First-principles data

At the HSE06 level, NaAgF6 [R-3, #148] (+1% axial strain in the [1-100] direction) shows a calculated min. direct gap of 3.621 eV.
At the evGW@r2SCAN level, Pb6S5Te [C2/m, #12] shows a calculated min. direct gap of 0.763 eV.
At the AM05 level, Ti2PtNiGe2 [R3m] (-2% uniaxial strain along [0001]) shows a calculated min. direct gap of 1.212 eV.
At the LDA level, ThTlInF6 [P-6, #174] shows a calculated min. direct gap of 2.574 eV.
According to HSE06, antifluorite Li2Te [Fm-3m] (-0.5% biaxial strain in the (001) plane) has a calculated min. direct gap of 4.068 eV, an elastic strain energy of 0.197 meV atom⁻¹ and a half-trace of the in-plane stress tensor (compression negative) of -0.280 GPa.
When SrCl2 (Fm-3m) is measured, the band gap is 7.5 eV. At the SG4 level, fluorite-type strontium chloride [Fm-3m, #225] shows a calculated min. direct gap of 5.506 eV.
At the r2SCAN level, K2CdSnS4 [I-42m, #121] (at 1.5 GPa) shows a calculated min. direct gap of 2.791 eV.
According to DD-PBE0, Ga2Al2P3Sb [Amm2] has a calculated min. direct gap of 0.759 eV.
At the HSE06 level, MgCd3SeTe3 [P3m1] (+0.75% uniaxial strain along [11-20]) shows a calculated min. direct gap of 1.389 eV, an elastic strain energy of 0.232 meV atom⁻¹ and a uniaxial stress (tension positive) of 0.297 GPa.
At the PBE0 level, SiN3Cl [P21/m, #11] shows a calculated min. direct gap of 3.851 eV.
According to HSE06, BaWF6 [R-3m, #166] (in the BaPbF6 lattice) (remark: doubtful: a missing or small moment may come from starting with too little spin, or none) has a calculated min. direct gap of 1.577 eV.
According to HISS, silver cadmium iodide (Ag2CdI4) [I-42m, #121] ((100) biaxial strain, ε = -2.4%) has a calculated min. direct gap of 3.348 eV, an elastic strain energy of 2.121 meV atom⁻¹ and a half-trace of the in-plane stress tensor (compression negative) of -0.372 GPa.
According to DD-r2SCANH, Mg2Ga3AlO8 [R3m, #160] has a calculated min. direct gap of 6.610 eV.
In the lab, unstrained SrO (NaCl structure, Fm-3m) shows a smallest direct gap of 5.79 eV (2 K, at X). At the HSE06 level, rock-salt strontium oxide [Fm-3m, #225] ((110) biaxial strain, ε = +2.4%) shows a calculated min. direct gap of 4.868 eV.
At the LDA (VWN) level, Cd2SnO4 [Pbam] shows a calculated min. direct gap of 0.512 eV.
At the HISS+SOC level, ordered Hg0.6Zn0.4S [R3m, #160] (in the Hg3Zn2Se5 lattice) shows a calculated min. direct gap of 1.135 eV.
According to GW (G₀W₀@PBE), vacancy-ordered double perovskite rubidium hexabromotellurate has a calculated min. direct gap of 3.509 eV.
As measured, BiInS3 (Pnma) has a band gap of 1.3 eV (film, 500 nm, optical absorption). According to HSE06, BiInS3 [P21/m, #11] ((010) biaxial strain, ε = -0.8%) has a calculated min. direct gap of 2.315 eV.
At the PBEsol level, MgTlO6I [P312, #149] shows a calculated min. direct gap of 0.663 eV.
At the r2SCAN level, Ga4N3P [Pm, #6] (in the Al4N3P lattice) (remark: doubtful: the gap is so narrow that the bands may be crossed or inverted) shows a calculated min. direct gap of 0.116 eV.
According to HSE06, Hg8S6TeSe [Pm, #6] has a calculated min. direct gap of 0.253 eV.
According to HSE06, Sc3AlN4 [R-3m] has a calculated min. direct gap of 2.659 eV.
At the sX-LDA level, LaBiO2Te [I4mm, #107] shows a calculated min. direct gap of 1.674 eV.
According to r2SCAN+D3(BJ), AlAsS3Se [P1, #1] has a calculated min. direct gap of 1.806 eV.
Experimentally, Al2Se3 (defect wurtzite, P63mc) has a band gap of 3.1 eV (300 K). At the HSE06+D3(BJ) level, aluminum selenide (Al2Se3) [P3m1, #156] shows a calculated min. direct gap of 2.691 eV.
According to LDA, SrCaMgAsP [Cmc21] has a calculated min. direct gap of 1.084 eV.
According to GLLB-SC, ordered Sc0.5Al0.5N [P3m1, #156] (-1.5% axial strain in the [11-20] direction) has a calculated min. direct gap of 5.639 eV.
According to HSE06+D3(BJ), GeAlSbSe [P3m1] has a calculated min. direct gap of 1.112 eV and a harmonic mean of the directional hole effective masses of 0.257 m0.
According to r2SCAN0, Ga3NAs2 [I-4m2, #119] ((001) biaxial strain, ε = +1.5%) has a calculated min. direct gap of 1.194 eV.
According to HSE06, ScAl4P3Se3 [Pmm2, #25] has a calculated min. direct gap of 1.350 eV.
At the DD-r2SCANH level, ordered Mg0.75Zn0.25Se [Amm2, #38] ((010) biaxial strain, ε = -2%) shows a calculated min. direct gap of 4.096 eV.
In experiments on unstrained WS2 (3R, R3m), the smallest direct gap is 2.06 eV (77 K, A exciton transition energy, exciton binding not added). According to GFN1-xTB (tight binding), rhombohedral tungsten disulfide ((0001) biaxial strain, ε = +1.2%) (remark: doubtful: it relaxed to a cell whose proportions differ from the given one's by over 8%) has a calculated min. direct gap of 1.995 eV.